Calculated properties

## Bi2Te3 [R-3m], nanosheet, 3L
HSE03 results
theoretical bandgap energy: 0.66 eV
experimental value: Bi2Te3 (rhombohedral tetradymite, R-3m): band gap 0.14 eV (film, 10 layers, 300 K, ARPES)

## In2GaAs2Sb [Imm2], (010) surface, 6.4 Å film
HSE06+D3(BJ) results
theoretical smallest valence-to-conduction band gap at the same k-point: 1.276 eV

## ZrMoTe4 [P21/m], Ta substituting for Zr, 25% Ta
DFT-r2SCAN results
D(E) averaged from about 0.4 eV below to about 0.4 eV above E_F: 0.375 states/eV per atom

## CuS2 [Pnnm], (100) surface, 9.4 Å film
DFT-PBE results
theoretical bandgap energy: 0.00 eV
experimental value: bulk CuS2 (pyrite, Pa-3): band gap 0 eV (a metal, no gap)